DFT-LDA run on P (R-3m), at 6 GPa finished: computed E_g (direct) = 1.122 eV; vs observed: P (orthorhombic black phosphorus (A17), Cmce) at ambient pressure: band gap 0.35 eV
DSH run on Mg₄CsSbAs₂ (P4/mmm), +2% biaxial strain parallel to (100), zero out-of-plane strain finished: computed E_g = 1.77 eV
HSE06 hybrid DFT run on Bi₂Ca₂Sr₂Se (I4/mmm), under 1 GPa finished: computed E_g = 0.97 eV
GGA-PBEsol run on Sn₂AgAuNi (P3m1), using the PdAuAgSn₂ cell parameters finished: average nearest-neighbor distance = 2.717 Å, mean distance between the nickel site and the 11 closest atoms = 2.878 Å
EV93 run on FeMn₃Y₂Si₄ (P-4m2), [001]–[110] shear strain: +4.5% finished: total magnetic moment per atom = 0.63 μ_B/atom
r2SCAN+SOC run on Ag₄Pt₄ScY₃ (Cm), under uniaxial strain of +1.2% in the [100] direction finished: density of states N(E) averaged over approximately E_F ± 0.4 eV = 0.445 states/eV per atom
rev-vdW-DF2 run on La₂CI₂ (P-3m1) (remark: without LO-TO splitting) finished: highest optical phonon frequency at Γ = 409 cm-1
r2SCAN+rVV10 run on RuV₇ (I4/mmm), uniaxial ε_[001] = -4.5%, ε_⊥ = 0 finished: density of states N(E) averaged over approximately E_F ± 0.2 eV = 0.921 states/eV per atom, total energy per atom referenced to zero strain = 30.72 meV per atom, tension-positive uniaxial stress = -17.54 GPa
GGA-PBEsol run on Y2ScAlN4 (C2/m), +2% uniaxial strain along [010], other dimensions held finished: average nearest-neighbor distance = 2.264 Å, shortest Y–neighbor distance in the first coordination shell = 2.358 Å, longest Y–X distance (X = first-shell neighbor) = 2.392 Å
DFT-LDA run on TiNiAl6 (C2/m), at 5 GPa finished: density of states N(E) averaged over approximately E_F ± 0.2 eV = 0.413 states/eV per atom
HSE03 run on Ca2Al2Te5 (P-3m1), -0.8% biaxial strain in the (0001) plane finished: computed E_g = 0.95 eV
PBEsol+DMFT run on V3Pt5 (P4/mmm) finished: largest persistent d-electron local moment in the paramagnet = 0.365 Bohr magnetons, maximum instantaneous local moment of a d shell = 1.934 Bohr magnetons, effective mass enhancement = 1.295